1. K2GeF6 in P-3m1, +1% uniaxial strain along [0001], other dimensions held: HSE06@PBE theoretical smallest direct gap 8.457 eV
2. In2TeS in Fmmm, #69: SCAN theoretical smallest direct gap 0.216 eV
3. sodium chloride NaCl: GW (G0W0 from PBE) theoretical smallest direct gap 8.216 eV; vs experiment: band gap 8.5 eV (rock-salt, approximate)
4. Cd5ZnS5Se in P3m1, #156, at 1 GPa: PW91 theoretical smallest direct gap 0.682 eV
5. CsRbCl2 in P4/mmm, +2% biaxial strain in the (001) plane: HSE06 theoretical smallest direct gap 5.936 eV
6. magnesium cadmium tin oxide MgCdSn2O6 in R3, #146, (0001) plane strained biaxially by +2%: PBE theoretical smallest direct gap 1.494 eV
7. BiSbI6, two-dimensional crystal: PBE theoretical smallest direct gap 2.457 eV
8. indium gallium aluminum antimonide InGaAlSb3 in Imm2, #44, (100) plane strained biaxially by +1%: HSE06@PBE theoretical smallest direct gap 0.676 eV
9. tin silicide SnSi11 in Cm, #8, at 4 GPa: LAK theoretical smallest direct gap 0.454 eV
10. zinc indium gallium telluride ZnInGaTe4 in C2, #5, (001) plane strained biaxially by -3%: HSE06@PBE theoretical smallest direct gap 1.428 eV
11. tungsten sulfide WS2, two-dimensional crystal: GLLB-SC theoretical smallest direct gap 2.599 eV
12. lanthanum scandium oxide LaScO3 in I4/mcm, #140: HSE06 theoretical smallest direct gap 4.705 eV; vs experiment: LaScO3 (Pnma): band gap 6.0 eV (onset of optical conductivity)
13. SnSi4Ge5 in Cm, #8, ε_[001] = -3%, uniaxial: GFN1-xTB (tight binding) theoretical smallest direct gap 0.584 eV
14. B2NP in Cm: GFN1-xTB (tight binding) theoretical smallest direct gap 2.002 eV
15. scandium yttrium aluminum oxide ScYAl2O6 in P-3m1, #164, (0001) plane strained biaxially by -2%: PBEsol0 theoretical smallest direct gap 6.590 eV
16. Mo2S3Se in P3m1, -1.5% biaxial strain in the (0001) plane: PBE0@PBE theoretical smallest direct gap 2.854 eV